DFT results

According to LDA, Mg2SeTe in R-3m has a lowest optical phonon at the zone centre (negative if imaginary) of 82.40 cm⁻¹. At the r²SCAN level, a neutral Al-on-Zn antisite in Ca4ZnAl in P4/mmm (24-atom cell, from the pure elements) (remark: doubtful) shows a formation energy of 0.11 eV. According to rMS-RPBEl, Cl substituting for O in cubic perovskite BaNbO3 in Pm-3m (1 in 24) (remark: doubtful) has a density of states within about 0.4 eV of the Fermi level of 0.288 states/eV per atom. According to r²SCAN, CuAlTeS in P-4 has a volume of 22.6 Å³/atom. According to HISS, the (100) surface of Li2SrAsH in Cmcm (8.4 Å film) has a calculated band gap of 2.23 eV. At the PET-MAD-S 1.6+D3(BJ) (machine-learned potential) level, ordered Si0.75Ge0.25C in Cm shows an energy of mixing from SiC and GeC in the P63mc structure of 8.699 meV/atom. At the r²SCAN level, germanium on the silicon site in Mg2SnSiN4 in I-42m (substitution level 1/5) shows a substitution energy of 2.42 eV. According to HSE, a (0 1 0) slab of La5NiTe2 in Pbam (d_slab = 12.5 Å) (remark: doubtful: it includes the strain energy of another functional's geometry) has a surface energy of 0.68 J/m2. According to BEEF-vdW, a (10-10) slab of Ti3IrCo2 in P-3m1 (d_slab = 7.3 Å) has a net magnetic moment of 0.03 μB/atom. At the LDA level, iron on the manganese site in YCuMnTe3 in Cmcm (substitution level 1/6) (remark: doubtful: it includes the strain energy of another functional's geometry) shows a substitution energy of 1.75 eV. At the GGA-PBEsol level, carbon on the oxygen site (next to 2 Mo and 1 Ni) in wolframite-type NiMoO4 (substitution level 1/32) (remark: not the ground state; doubtful: the moment doesn't fit the electron count, so bands are partly filled on this k-mesh) shows a net spin moment of the cell of 13.85 μB and a largest spin moment on one atom of 1.426 μB. At the bond-order (force field) level, Cd6Se5Te in P31m (remark: without LO-TO splitting) shows a highest zone-center phonon frequency of 226 cm-1. According to PBEsol+SOC, a (110) thin film of K2NiO2 (thickness of about 11 Å, with substitution of the outermost Ni by Fe) has a largest spin moment on one atom of 3.206 μB and a largest orbital moment on one atom, in size of 0.121 μB. At the LDA level, Pb substituting for Sn in Sc3BSn in R-3m (1 in 7) (remark: doubtful: it includes the strain energy of another functional's geometry) shows a substitution energy of 0.42 eV. At the mBEEF level, NiAs-type TiS (remark: doubtful: it includes the strain energy of another functional's geometry) shows a formation energy of -1.43 eV/atom. In experiments on it, the formation enthalpy is -269.8 kJ/mol (thermochemical tables of Kubaschewski et al.). According to HSE06@PBE, a neutral tellurium vacancy defect (site 2 of 4) in CdZn4SeTe4 in Cm (calculated in a cell of 30 atoms) has a calculated widest gap near the Fermi level of 1.647 eV and a calculated gap between filled and empty levels of 1.647 eV. According to r²SCAN, nickel on the copper site in BaCuPS4 in I-4 (substitution level 1/4) has a lattice constant a of 6.838 Å, a lattice constant c of 7.761 Å, a mean distance from the doped site to its 4 nearest neighbours of 2.231 Å and a change in volume per atom of -1.350 %. At the rev-vdW-DF2 level, lead on the germanium site (site 2 of 2) in Ge2Si5C5Sn2 in R3m (substitution level 1/6) shows a density of states within about 0.4 eV of the Fermi level of 0.150 states/eV per atom. According to optPBE-vdW, Y2LuScS6 in C2/m has an energy of mixing from YLuS3 and YScS3 in the Cmcm structure of -0.211 meV/atom. At the PET-MAD-S 1.6 (machine-learned potential) level, neutral antisite iridium on the zirconium sublattice in Mg3ZrIr4 in Im-3m (32-atom cell, chemical potentials of the pure elements) shows a formation energy of 3.21 eV. At the r²SCAN level, Ru substituting for Cu in CuPN2 in I-42d (10% Ru) shows a lattice constant a of 4.483 Å, a lattice constant c of 7.680 Å, a mean distance from the doped site to its 4 nearest neighbours of 2.143 Å and a change in volume per atom of 0.850 %. According to r2SCAN+rVV10, a neutral O interstitial in LiAcSbH in P3m1 (32-atom cell, from the pure elements) (remark: doubtful: it includes the strain energy of another functional's geometry) has a formation energy of -3.45 eV. At the GGA-PBEsol level, lutetium on the platinum site in L10 CoPt (substitution level 1/16) shows a substitution energy of -0.42 eV. According to HSEsol, a (0 0 1) slab of MgHf5Ir6 in Immm (d_slab = 19.6 Å) (remark: doubtful: it includes the strain energy of another functional's geometry) has a surface energy of 2.42 J/m2.